Crystal  Space group  Functional  Volume per atom [A^3/atom]  experiment
norsethite BaMgC2O6  R-3m, rhombohedral  SevenNet-l3i5 (machine-learned potential)  12.7  volume 12.21 Å³/atom (diffraction)